Compound  Symmetry  Case  Theory  Remark  Result  experiment
KI  Fm-3m  -  DD-r2SCANH with spin-orbit coupling  -  excess of the least direct gap over the band gap by DD-r2SCANH 0.00 eV  -
monoclinic PdTeO₃  #12  -  HSE06 hybrid DFT  -  calculated band gap 1.76 eV  -
triclinic ThTe₂Br₂  #2  -  r2SCAN+D4 with independent particles and HSE06's gap  -  spread of the onset of absorption between polarisations 0.92 eV  -
tetragonal CrHo₂O₆  #142  -  r2SCAN, Reuss's bound at 300 K  -  Reuss bulk modulus at 300 K by r2SCAN 112.8 GPa  -
Cu2BeAl  Fm-3m  -  r2SCAN meta-GGA  -  width of the clear window above the lowest plasmon 0.00 eV; width of the hyperbolic range of photon energy 0.00 eV; chroma C* 19; lightness L* 70; redness a* -12; yellowness b* -15  -
tetragonal ZrAs₂  #129  wavelength: 633, thickness: 10  r2SCAN meta-GGA  -  chroma C* 3; share of sunlight that a flat surface absorbs 45 %; transmittance of daylight through a film 10 nm thick 20 %; width of the hyperbolic range of photon energy 0.26 eV; contrast of the reflectance between polarisations at 633 nm 13 points  -
A15 GaMo₃  #223  -  anisotropic Eliashberg theory in PBEsol  -  superconducting temperature by anisotropic Eliashberg theory 0.6 K  superconducting temperature = 0.76 K
orthorhombic ZnMgK₄O₄  #55  -  r2SCAN meta-GGA  -  formation energy -1.69 eV per atom  -
Li2Ba3CuAs3  P-6m2  gap: HSE06, wavelength: 589, thickness: 500  an independent-particle absorption spectrum (PBE, shifted to HSE06's gap)  -  calculated height of the onset of absorption above the band gap 0.09 eV; spread of the onset of absorption between polarisations 0.43 eV; absorption coefficient at 589 nm 12.91 per μm; limiting solar efficiency of a film 500 nm thick 29.8 %  -
hexagonal RuScSi  -  -  r2SCAN+rVV10  -  frequency of ⁴⁵Sc's highest NQR line 1.23 MHz  -
triclinic In₂Hg₃Se₅I₂  #1  -  r2SCAN+rVV10  -  density-of-states mass of the electrons 0.14 mₑ; electron mass in the lightest direction 0.15 mₑ; electron mass in the heaviest direction 0.16 mₑ; electrons' distance to the next band at their edge 2.15 eV; density-of-states mass of the holes 1.86 mₑ; hole mass in the lightest direction 0.74 mₑ  -
trigonal V₂ZrO₆F₂  #164  -  r2SCAN meta-GGA  without LO-TO splitting  highest zone-center phonon 1030 cm⁻¹  -